Calculated properties

At the r²SCAN+rVV10 level, Al₂YbGdO₆ (#164) (at 10 gigapascals) (remark: 4f moments left out) shows a maximum local spin moment of 6.737 μ_B.

At the r²SCAN level, a 2D sheet of CdCaCl₄ shows an E_vac − E_CBM of 3.74 eV.

At the GGA-PBE level, Sn₂Cu₃Ni₃ (#166) (at 8 gigapascals) shows a volume of 13.0 A^3/atom.

According to vdW-DF-C09, 2H-WTe₂ (remark: doubtful) has a directionally averaged hole effective mass (harmonic mean) of 0.475 mₑ.

According to RPBE, AlGaSc₂O₆ (#187) (at 4 gigapascals) has a directionally averaged hole effective mass (harmonic mean) of 1.123 mₑ.

At the GFN1-xTB (tight binding) level, SnSi₇C₄Ge₄ (#156) shows a DOS within ~0.4 eV of E_F of 0.084 states/eV per atom.

According to PET-OMat-S (machine-learned potential), NiRu₃ (#187) has a compression modulus of 263 GPa.

According to SevenNet-0 (machine-learned potential), alpha-quartz GeO₂ has a c44 of 32.28 GPa, a ν (Hill average) of 0.204, a polycrystalline longitudinal sound velocity of 4.140 km s⁻¹, an aggregate shear-wave velocity V_S of 2.524 km s⁻¹ and a θ_D from elastic constants of 341.8 K. Experiment gives it a C44 of 37 GPa (single crystal, Brillouin scattering), a longitudinal speed of sound of 4.1 km/s (α-quartz, polycrystal) and a transverse speed of sound of 2.55 km/s (α-quartz, polycrystal). Experiment gives GeO2 (amorphous, vitreous) a Poisson's ratio of 0.197 (298 K). Experiment gives GeO2 (rutile, P42/mnm) a Debye temperature of 773.3 K (293 K, from elastic constants, Hill average of single-crystal elastic constants, ultrasonic pulse).